Simulation summary

1. K2FeGe3Se8 (P21): PBE+U mean atomic volume 31.3 Å3/atom [experiment: volume = 28.22 Å³/atom (153 K, diffraction)]
2. WOF4 (P-1): B3LYP (remark: it relaxed far from the starting structure) calculated smallest direct gap 6.77 eV
3. orthorhombic BaBr2 (Pnma): B3LYP a-axis length 8.484 Å, lattice constant b 5.161 Å, unit-cell parameter c 10.206 Å [experiment: a = 8.276, b = 4.956, c = 9.919 Å (quoted from Brackett et al., on the paper's own axes)]
4. paraelectric SbSI: hybrid DFT (HSE06) mean atomic volume 32.2 Å3/atom [experiment: volume = 29.73 Å³/atom (diffraction)]
5. α-Fe2SiO4: MS2 mean atomic volume 9.4 Å3/atom [experiment: volume = 10.91 Å³/atom (77 K, diffraction)]
6. LiMgVO4 (Cmcm): hybrid DFT (HSE06) calculated band gap E_g 5.23 eV [experiment: band gap = 3.43 eV (powder, UV-Vis diffuse reflectance)]
7. BaCuSF (P4/nmm), r2SCAN-optimized structure: r2SCANh calculated smallest direct gap 2.58 eV [experiment: band gap = 3.2 eV (P4/nmm, 298 K, bulk, undoped)]
8. GaMo4S8 (F-43m): DFT (PBE) magnetic moment 0.08 μ_B/atom